First-principles data

Li$_{2}$TiN$_{2}$ (P$\bar{3}$m1)
functional: hybrid DFT (HSE06)
theoretical least direct gap: 2.61 eV

Sb$_{5}$O$_{6}$Cl$_{3}$ (R$\bar{3}$)
functional: hybrid DFT (HSE06)
theoretical least direct gap: 4.58 eV
density: 1.84 g/cm³

Li$_{2}$CdCl$_{4}$ (Fd$\bar{3}$m)
functional: r2SCAN+rVV10
theoretical least direct gap: 4.27 eV

Ca$_{8}$In$_{2}$O$_{11}$ (Cmcm)
functional: hybrid DFT (HSE06)
theoretical least direct gap: 4.20 eV

Sr4GeN4 (C2/c)
functional: r2SCANh
theoretical least direct gap: 2.10 eV
theoretical band gap with spin-orbit coupling: 2.00 eV
density: 4.89 g/cm³
energy above competing phases: 24 meV/atom

Li$_{3}$AlAs$_{2}$ (Cmce)
functional: DFT (r2SCAN)
theoretical least direct gap: 1.71 eV

ZnGa$_{2}$SiN$_{4}$ (Pmn2$_{1}$)
functional: hybrid DFT (HSE06)
theoretical least direct gap: 4.20 eV
theoretical band gap with spin-orbit coupling: 4.14 eV
density: 5.54 g/cm³
energy above competing phases: 1 meV/atom

Cu$_{2}$BeSiTe$_{4}$ (I$\bar{4}$2m)
functional: hybrid DFT (HSE06)
theoretical least direct gap: 1.10 eV
theoretical band gap with spin-orbit coupling: 0.65 eV
density: 5.56 g/cm³
energy above competing phases: 32 meV/atom

Si2Te3Se (I-4)
functional: hybrid DFT (HSE06)
theoretical least direct gap: 2.49 eV

Zn$_{3}$V$_{2}$O$_{8}$ (P2$_{1}$/c)
functional: r2SCAN+U
theoretical least direct gap: 3.48 eV
expt.: Zn3V2O8 (Cmce): band gap = 2.96 eV (powder, UV-vis absorption edge with integrating sphere)

GdBiO3 (Ama2)
functional: hybrid DFT (HSE06)
theoretical least direct gap: 2.74 eV
expt.: GdBiO3 (fluorite-type cubic, Fm-3m): band gap = 2.25 eV (powder, UV-Vis diffuse reflectance)

Ba$_{6}$Cd$_{2}$As$_{2}$S$_{5}$ (R$\bar{3}$m)
functional: hybrid DFT (HSE06)
theoretical least direct gap: 1.46 eV

calcite-type GaBO$_{3}$ (R$\bar{3}$c)
functional: hybrid DFT (HSE06)
theoretical least direct gap: 6.25 eV
theoretical band gap with spin-orbit coupling: 6.24 eV
density: 4.98 g/cm³
energy above competing phases: -8 meV/atom

Li$_{4}$Zn$_{2}$InSbS$_{8}$ (P2)
functional: hybrid DFT (HSE06)
theoretical least direct gap: 2.23 eV

SnF$_{2}$ (Pbcn)
functional: hybrid DFT (HSE06)
theoretical least direct gap: 4.36 eV

NaY$_{2}$I$_{2}$Cl (I4/mmm)
functional: hybrid DFT (HSE06)
theoretical least direct gap: 1.16 eV

La2UO6 (Fddd)
functional: hybrid DFT (HSE06)
theoretical least direct gap: 3.31 eV
density: 7.94 g/cm³
energy above competing phases: 9 meV/atom

Cs$_{2}$Te$_{2}$ (Cmce)
functional: r2SCAN+rVV10
theoretical least direct gap: 1.53 eV

LiCa$_{9}$PbCuNi$_{4}$Si$_{8}$O$_{32}$ (P1)
functional: hybrid DFT (HSE06)
theoretical least direct gap: 1.25 eV

In$_{2}$SiO$_{5}$ (C2/c)
functional: hybrid DFT (HSE06)
theoretical least direct gap: 3.53 eV
theoretical band gap with spin-orbit coupling: 3.50 eV

alpha-Bi2O3 (P21/c)
functional: r2SCANh
theoretical least direct gap: 3.66 eV
density: 9.28 g/cm³
energy above competing phases: -41 meV/atom
expt.: density = 9 g/cm³ (bismite); Bi2O3 (β, tetragonal, P-421c): band gap = 2.58 eV

SrPbS$_{2}$ (R$\bar{3}$m)
functional: hybrid DFT (HSE06)
theoretical least direct gap: 2.46 eV

BaPoO$_{3}$ (Pnma)
functional: hybrid DFT (HSE06)
theoretical least direct gap: 0.45 eV
theoretical band gap with spin-orbit coupling: 1.04 eV

BaBi$_{2}$O$_{4}$ (C2/m)
functional: hybrid DFT (HSE06)
theoretical least direct gap: 3.74 eV
theoretical band gap with spin-orbit coupling: 3.57 eV

Bi$_{4}$MgO$_{9}$ (P2/c)
functional: hybrid DFT (HSE06)
theoretical least direct gap: 2.56 eV
theoretical band gap with spin-orbit coupling: 2.39 eV

AlHf$_{2}$TaO$_{8}$ (P2)
functional: hybrid DFT (HSE06)
theoretical least direct gap: 5.42 eV
theoretical band gap with spin-orbit coupling: 5.13 eV

VSbO5 (C2/c)
functional: hybrid DFT (HSE06)
theoretical least direct gap: 3.50 eV
theoretical band gap with spin-orbit coupling: 3.50 eV

AgInZrF$_{8}$ (Cc)
functional: hybrid DFT (HSE06)
theoretical least direct gap: 4.93 eV
theoretical band gap with spin-orbit coupling: 4.78 eV
density: 4.99 g/cm³
energy above competing phases: 20 meV/atom

alpha-SrTa$_{2}$O$_{6}$
functional: hybrid DFT (HSE06)
theoretical least direct gap: 4.82 eV
density: 7.63 g/cm³
energy above competing phases: -28 meV/atom
expt.: band gap = 4.4 eV (orthorhombic)

Ga2S3 (P-31m)
functional: hybrid DFT (HSE06)
theoretical least direct gap: 2.34 eV
expt.: Ga2S3 (monoclinic, Cc): band gap = 3.05 eV (single crystal, 300 K, thermoreflectance)

CaHf$_{4}$O$_{9}$ (I$\bar{4}$)
functional: hybrid DFT (HSE06)
theoretical least direct gap: 6.07 eV

YAlO3 (R-3c)
functional: hybrid DFT (HSE06)
theoretical least direct gap: 6.79 eV